Computed values

- PoOI₂ (P2₁/m): r2SCAN+rVV10 average volume per atom 31.8 Å³/atom
- Cs₃I₂ (R3̄m): vdW-DF3-opt2 average volume per atom 66.8 Å³/atom
- CsAuF₆ (P3m1): r2SCAN meta-GGA average volume per atom 21.4 Å³/atom
- Rh₂MnPb (Fm3̄m): r2SCAN meta-GGA average volume per atom 16.1 Å³/atom [experimental value: volume 15.87 Å³/atom (diffraction)]
- MnNi4As2 (P-421m): r2SCAN meta-GGA average volume per atom 13.0 Å³/atom
- ThPI (R3̄m): rev-vdW-DF2 average volume per atom 34.0 Å³/atom
- CaThAsI₃ (P2₁/m): r2SCAN+rVV10 average volume per atom 36.3 Å³/atom
- Ta₂Sb (P4/nmm): r2SCAN+rVV10 average volume per atom 20.9 Å³/atom
- monoclinic LaVO₄: r2SCAN meta-GGA average volume per atom 13.9 Å³/atom [experimental value: volume 13.90 Å³/atom (293 K, diffraction)]
- Ba3P2 (R-3c): r2SCAN+rVV10 average volume per atom 40.8 Å³/atom
- scheelite-type CaMoO₄: r2SCAN+rVV10 average volume per atom 12.8 Å³/atom [experimental value: volume 12.98 Å³/atom (diffraction)]
- Ba2SrBr6 (Immm): r2SCAN+rVV10 average volume per atom 36.0 Å³/atom
- Ti₂CF₂ (R3̄m): rev-vdW-DF2 average volume per atom 11.4 Å³/atom
- scheelite TmVO₄: r2SCAN meta-GGA average volume per atom 11.3 Å³/atom [experimental value: TmVO4 (I41/amd): volume 12.66 Å³/atom (diffraction)]
- Li₂ZrF₆ (P3̄1m): r2SCAN+rVV10 average volume per atom 10.8 Å³/atom [experimental value: volume 11.09 Å³/atom (diffraction)]
- CaAu (P2₁/m): DFT (PBE) average volume per atom 25.8 Å³/atom
- Na₃PO₄ (R3c): r2SCAN meta-GGA average volume per atom 12.6 Å³/atom
- LaThN₂ (P6₃/mmc): r2SCAN meta-GGA average volume per atom 18.0 Å³/atom
- Zr2Be2I (P-6m2): r2SCAN meta-GGA average volume per atom 18.1 Å³/atom
- LaMo₂As₂ (Immm): r2SCAN meta-GGA average volume per atom 20.3 Å³/atom
- ScBH (R3̄m): r2SCAN meta-GGA average volume per atom 9.4 Å³/atom
- Ag2HgO2 (P43212): r2SCAN meta-GGA average volume per atom 16.2 Å³/atom [experimental value: volume 16.05 Å³/atom (diffraction)]
- TlOCl (C2/m): r2SCAN+rVV10 average volume per atom 19.4 Å³/atom
- ordered CsI₀.₂₅Cl₀.₇₅ (Im3̄m): r2SCAN+rVV10 average volume per atom 37.9 Å³/atom
- Na₃TlI₄ (I4/mmm): r2SCAN+rVV10 average volume per atom 35.7 Å³/atom
- CuZr2S4 (Fd-3m): r2SCAN meta-GGA average volume per atom 20.1 Å³/atom
- TlCoS₂ (R3̄m): r2SCAN+rVV10 average volume per atom 19.7 Å³/atom
- YMo₂ (Fd3̄m): DFT (PBE) average volume per atom 19.9 Å³/atom
- La₄Th₂C₃ (P3̄m1): r2SCAN+rVV10 average volume per atom 26.2 Å³/atom
- Ba₂RhTaO₆ (P3̄m1): r2SCAN meta-GGA average volume per atom 15.1 Å³/atom
- Ni4Si8H (P4mm), no spin: r2SCAN meta-GGA average volume per atom 12.3 Å³/atom
- LiTlO₂ (I4₁/amd): r2SCAN meta-GGA average volume per atom 11.9 Å³/atom